Q: What does DFT (PBEsol) give for NbNi₃ [P6₃/mmc]?
A: The ρ_ph(300 K) along the most conductive axis is 22.86 μΩ cm, the maximum-to-minimum directional resistivity ratio is 1.38, the phonon-limited electrical resistivity at 77 K from the Ziman formula is 3.02 μΩ cm, the phonon-limited temperature coefficient of resistivity α (300 K) is 0.38 % per K, the electron momentum relaxation time at 300 K (Drude model) is 16.3 fs and the Drude plasma frequency ω_p from PBEsol is 3.45 eV.

Task: estimate the r2SCAN meta-GGA result for beta1-PdZn.
Answer: ρ_ph(300 K) along the most conductive axis 2.70 μΩ cm, maximum-to-minimum directional resistivity ratio 1.85, Ziman resistivity ρ_e-ph at T = 77 K (r²SCAN) 0.71 μΩ cm, r2SCAN phonon-limited TCR at 300 K 0.352 % per K, r2SCAN Drude scattering time τ at 300 K 22.8 fs and r2SCAN plasma frequency 7.43 eV

Task: estimate the r2SCAN meta-GGA result for ThIrSi₂ [Cmcm].
Answer: ρ_ph(300 K) along the most conductive axis 17.03 μΩ cm, maximum-to-minimum directional resistivity ratio 2.85, Ziman resistivity ρ_e-ph at T = 77 K (r²SCAN) 3.43 μΩ cm, r2SCAN phonon-limited TCR at 300 K 0.377 % per K, r2SCAN Drude scattering time τ at 300 K 11.2 fs and r2SCAN plasma frequency 4.33 eV

Q: What does DFT (PBEsol) give for Sc₂InC MAX phase?
A: The ρ_ph(300 K) along the most conductive axis is 20.96 μΩ cm, the maximum-to-minimum directional resistivity ratio is 33.91, the phonon-limited electrical resistivity at 77 K from the Ziman formula is 6.15 μΩ cm, the phonon-limited temperature coefficient of resistivity α (300 K) is 0.35 % per K, the electron momentum relaxation time at 300 K (Drude model) is 11.3 fs and the Drude plasma frequency ω_p from PBEsol is 3.74 eV.

Q: What does DFT (PBEsol) give for Ir₂FeGa [Fm-3m]?
A: The ρ_ph(300 K) along the most conductive axis is 7.21 μΩ cm, the average phonon-limited current spin polarization is 95 %, the absolute value of the average spin polarisation of the phonon-limited current is 95 % and the phonon-limited current spin polarization P, maximized over direction is 95 %.

Task: estimate the r2SCAN meta-GGA result for CsAcHg₄ [P6/mmm].
Answer: ρ_ph(300 K) along the most conductive axis 36.64 μΩ cm, maximum-to-minimum directional resistivity ratio 6.28, Ziman resistivity ρ_e-ph at T = 77 K (r²SCAN) 12.27 μΩ cm, r2SCAN phonon-limited TCR at 300 K 0.34 % per K, r2SCAN Drude scattering time τ at 300 K 7.4 fs and r2SCAN plasma frequency 3.61 eV

Q: What does DFT (PBEsol) give for CaRhH₃ [Pm-3m]?
A: The ρ_ph(300 K) along the most conductive axis is 2.19 μΩ cm, the maximum-to-minimum directional resistivity ratio is 1.00, the phonon-limited electrical resistivity at 77 K from the Ziman formula is 0.16 μΩ cm, the phonon-limited temperature coefficient of resistivity α (300 K) is 0.67 % per K, the electron momentum relaxation time at 300 K (Drude model) is 59.0 fs and the Drude plasma frequency ω_p from PBEsol is 6.15 eV.

Task: estimate the DFT (PBEsol) result for TaC [P63/mmc].
Answer: ρ_ph(300 K) along the most conductive axis 17.36 μΩ cm, maximum-to-minimum directional resistivity ratio 1.32, phonon-limited electrical resistivity at 77 K from the Ziman formula 2.03 μΩ cm, phonon-limited temperature coefficient of resistivity α (300 K) 0.44 % per K, electron momentum relaxation time at 300 K (Drude model) 17.5 fs and Drude plasma frequency ω_p from PBEsol 3.85 eV
Experimentally, TaC (Fm-3m) has a plasma energy of 7.9 eV (fit to optical phase data).

Q: What does DFT (PBEsol) give for CaMgPd2 [P4/mmm]?
A: The ρ_ph(300 K) along the most conductive axis is 6.06 μΩ cm, the maximum-to-minimum directional resistivity ratio is 1.16, the phonon-limited electrical resistivity at 77 K from the Ziman formula is 1.29 μΩ cm, the phonon-limited temperature coefficient of resistivity α (300 K) is 0.35 % per K, the electron momentum relaxation time at 300 K (Drude model) is 23.0 fs and the Drude plasma frequency ω_p from PBEsol is 5.79 eV.

Task: estimate the DFT (PBEsol) result for Li₂PtAl [F-43m].
Answer: ρ_ph(300 K) along the most conductive axis 7.14 μΩ cm, maximum-to-minimum directional resistivity ratio 1.00, phonon-limited electrical resistivity at 77 K from the Ziman formula 1.03 μΩ cm, phonon-limited temperature coefficient of resistivity α (300 K) 0.39 % per K, electron momentum relaxation time at 300 K (Drude model) 12.5 fs and Drude plasma frequency ω_p from PBEsol 7.40 eV

Q: What does DFT (PBEsol) give for YZnAl [P-3m1]?
A: The ρ_ph(300 K) along the most conductive axis is 33.34 μΩ cm, the maximum-to-minimum directional resistivity ratio is 3.04, the phonon-limited electrical resistivity at 77 K from the Ziman formula is 7.41 μΩ cm, the phonon-limited temperature coefficient of resistivity α (300 K) is 0.36 % per K, the electron momentum relaxation time at 300 K (Drude model) is 11.6 fs and the Drude plasma frequency ω_p from PBEsol is 3.13 eV.

Task: estimate the r2SCAN meta-GGA result for Zr₂Ge₂SbTe [P4mm].
Answer: ρ_ph(300 K) along the most conductive axis 23.64 μΩ cm, maximum-to-minimum directional resistivity ratio 7.61, Ziman resistivity ρ_e-ph at T = 77 K (r²SCAN) 5.30 μΩ cm, r2SCAN phonon-limited TCR at 300 K 0.36 % per K, r2SCAN Drude scattering time τ at 300 K 11.6 fs and r2SCAN plasma frequency 3.56 eV

Task: estimate the DFT (PBEsol) result for YSnSi [Cmcm].
Answer: ρ_ph(300 K) along the most conductive axis 9.95 μΩ cm, maximum-to-minimum directional resistivity ratio 3.45, phonon-limited electrical resistivity at 77 K from the Ziman formula 2.52 μΩ cm, phonon-limited temperature coefficient of resistivity α (300 K) 0.36 % per K, electron momentum relaxation time at 300 K (Drude model) 11.4 fs and Drude plasma frequency ω_p from PBEsol 5.27 eV

Task: estimate the DFT (PBEsol) result for MgRh₂Al [Fm-3m].
Answer: ρ_ph(300 K) along the most conductive axis 2.90 μΩ cm, maximum-to-minimum directional resistivity ratio 1.00, phonon-limited electrical resistivity at 77 K from the Ziman formula 0.38 μΩ cm, phonon-limited temperature coefficient of resistivity α (300 K) 0.379 % per K, electron momentum relaxation time at 300 K (Drude model) 44.7 fs and Drude plasma frequency ω_p from PBEsol 6.14 eV

Q: What does DFT (PBEsol) give for LuCuZnIn [F-43m]?
A: The ρ_ph(300 K) along the most conductive axis is 9.98 μΩ cm, the maximum-to-minimum directional resistivity ratio is 1.00, the phonon-limited electrical resistivity at 77 K from the Ziman formula is 2.01 μΩ cm, the phonon-limited temperature coefficient of resistivity α (300 K) is 0.35 % per K, the electron momentum relaxation time at 300 K (Drude model) is 13.4 fs and the Drude plasma frequency ω_p from PBEsol is 6.04 eV.

Task: estimate the DFT (PBEsol) result for Th₃OsIr₂Sn₃ [P-62m].
Answer: ρ_ph(300 K) along the most conductive axis 35.36 μΩ cm, maximum-to-minimum directional resistivity ratio 2.17, phonon-limited electrical resistivity at 77 K from the Ziman formula 11.20 μΩ cm, phonon-limited temperature coefficient of resistivity α (300 K) 0.35 % per K, electron momentum relaxation time at 300 K (Drude model) 11.9 fs and Drude plasma frequency ω_p from PBEsol 2.73 eV

Q: What does DFT (PBEsol) give for ZrTeS [P-3m1]?
A: The ρ_ph(300 K) along the most conductive axis is 50.84 μΩ cm, the maximum-to-minimum directional resistivity ratio is 12.01, the phonon-limited electrical resistivity at 77 K from the Ziman formula is 12.82 μΩ cm, the phonon-limited temperature coefficient of resistivity α (300 K) is 0.36 % per K, the electron momentum relaxation time at 300 K (Drude model) is 8.5 fs and the Drude plasma frequency ω_p from PBEsol is 2.81 eV.

Task: estimate the DFT (PBEsol) result for SrNi2Ge [P63/mmc].
Answer: ρ_ph(300 K) along the most conductive axis 7.71 μΩ cm, maximum-to-minimum directional resistivity ratio 13.67, phonon-limited electrical resistivity at 77 K from the Ziman formula 1.94 μΩ cm, phonon-limited temperature coefficient of resistivity α (300 K) 0.355 % per K, electron momentum relaxation time at 300 K (Drude model) 15.2 fs and Drude plasma frequency ω_p from PBEsol 5.37 eV

Q: What does DFT (PBEsol) give for NbNi6Sb [P-6m2]?
A: The ρ_ph(300 K) along the most conductive axis is 25.18 μΩ cm, the maximum-to-minimum directional resistivity ratio is 1.88, the phonon-limited electrical resistivity at 77 K from the Ziman formula is 5.06 μΩ cm, the phonon-limited temperature coefficient of resistivity α (300 K) is 0.37 % per K, the electron momentum relaxation time at 300 K (Drude model) is 15.4 fs and the Drude plasma frequency ω_p from PBEsol is 2.95 eV.

Q: What does r2SCAN meta-GGA give for AlTi₄N₃ [P-6m2]?
A: The ρ_ph(300 K) along the most conductive axis is 35.68 μΩ cm, the maximum-to-minimum directional resistivity ratio is 2.09, the Ziman resistivity ρ_e-ph at T = 77 K (r²SCAN) is 2.13 μΩ cm, the r2SCAN phonon-limited TCR at 300 K is 0.477 % per K, the r2SCAN Drude scattering time τ at 300 K is 41.5 fs and the r2SCAN plasma frequency is 1.65 eV.

Task: estimate the r2SCAN meta-GGA result for ScAg₄ [I4/m].
Answer: ρ_ph(300 K) along the most conductive axis 9.52 μΩ cm

Task: estimate the DFT (PBEsol) result for Zr₃CS₂ [R-3m].
Answer: ρ_ph(300 K) along the most conductive axis 13.47 μΩ cm, maximum-to-minimum directional resistivity ratio 2.09, phonon-limited electrical resistivity at 77 K from the Ziman formula 1.60 μΩ cm, phonon-limited temperature coefficient of resistivity α (300 K) 0.411 % per K, electron momentum relaxation time at 300 K (Drude model) 29.7 fs and Drude plasma frequency ω_p from PBEsol 3.18 eV

Q: What does r2SCAN meta-GGA give for Ba₂Bi [I4/mmm]?
A: The ρ_ph(300 K) along the most conductive axis is 80.91 μΩ cm, the maximum-to-minimum directional resistivity ratio is 12.58, the Ziman resistivity ρ_e-ph at T = 77 K (r²SCAN) is 27.80 μΩ cm, the r2SCAN phonon-limited TCR at 300 K is 0.337 % per K, the r2SCAN Drude scattering time τ at 300 K is 13.1 fs and the r2SCAN plasma frequency is 1.79 eV.

Q: What does DFT (PBEsol) give for Ni₃In₂Ga [P-6m2]?
A: The ρ_ph(300 K) along the most conductive axis is 3.57 μΩ cm, the maximum-to-minimum directional resistivity ratio is 7.13 and the resistivity of a square wire of width 8 nm at 300 K is 8.0 μΩ cm.